Simulation summary

Compound, Space group, Method, Volume [A^3/atom], lab value
CH6Cl6N3Sb, "P21/c, no. 14", r2SCAN+rVV10, 16.4, -
Bi2O6TlY, "R3, no. 146", r²SCAN, 15.7, -
NbPt12Y3, "P4/mmm, no. 123", r²SCAN, 16.8, -
Ba2Pt5Si4, C2/m, r²SCAN, 21.1, -
BaBi2Ca2O7, "I4/mmm, no. 139", r²SCAN, 16.0, -
FLa2O5Sb, "P21/c, no. 14", r²SCAN, 13.5, -
H2I3, "Fdd2, no. 43", r2SCAN+rVV10, 30.7, -
TiRhPtSn, I-4m2, r²SCAN, 16.0, -
Ag4PdY5, "P4/mmm, no. 123", r²SCAN, 23.3, -
B2BaGa2O7, "R32, no. 155", r²SCAN, 15.7, B2BaGa2O7 (Cmcm): volume 12.36 Å³/atom (diffraction)
Hf5Co4Cu, P4/mmm, r²SCAN, 16.1, -
O9Se2Ta2, "P21/c, no. 14", r²SCAN, 14.5, -
K5PPo, "P4/mmm, no. 123", r2SCAN+rVV10, 37.5, -
AlNb2Ti6, "C2/m, no. 12", r²SCAN, 17.2, -
C10H14, P21/c, r2SCAN+rVV10, 8.3, "volume 9.45 Å³/atom (178 K, diffraction)"
InSe2O5F, C2221, r²SCAN, 14.8, -
Sc4HfRu5, P4/mmm, r²SCAN, 16.4, -
Br7Na3Ru, "Cm, no. 8", r2SCAN+rVV10, 31.7, -
CaCuLaPt, "F-43m, no. 216", r²SCAN, 22.8, -
FeO4Ta, "Cmm2, no. 35", r2SCAN+U, 11.1, -
Ca2Ga3Ir4Zr, "P-4m2, no. 115", r²SCAN, 19.0, -
I6O18SnSr, "R-3, no. 148", r²SCAN, 14.5, -
double perovskite AgCs2F6K, -, r²SCAN, 19.5, volume 19.31 Å³/atom (diffraction)
Pd2PrSi, "Pnma, no. 62", r²SCAN, 18.8, -
F3H3InN, "Aem2, no. 39", r2SCAN+rVV10, 10.6, -
MoPt2Ta, "Pmm2, no. 25", r²SCAN, 15.6, -
Ca3Na2PaTe6, "C2/m, no. 12", r2SCAN+rVV10, 31.8, -
TiMn5Co6, Immm, r²SCAN, 11.8, -
CTi3Zn, "C2/m, no. 12", r²SCAN, 14.1, -
MgNb2Rh2, "P4/mbm, no. 127", r²SCAN, 17.0, -
Bi2In3Sr2, "C2/m, no. 12", r2SCAN+rVV10, 31.7, -
CsCuPRb, "P21/m, no. 11", r2SCAN+rVV10, 30.1, -